First-principles data

Compound	Symmetry	Case	observed	Theory	Calculated energy band gap [eV]
ordered Zr0.25Ti0.75O2	Immm, no. 71	+2% biaxial strain in the (001) plane, other dimensions held	-	PBEsol	1.86
TaTe4	P4/mcc, no. 124	-3.6% biaxial strain in the (001) plane	unstrained TaTe4 (P4/mcc): band gap 0 eV (metallic, no gap)	HSE06	0.00
ordered SnS0.25Se0.375Te0.375	Pmm2, no. 25	+2% biaxial strain in the (010) plane	-	HSE06	0.17
CsLiSO	P3m1, no. 156	-	-	LAK	1.17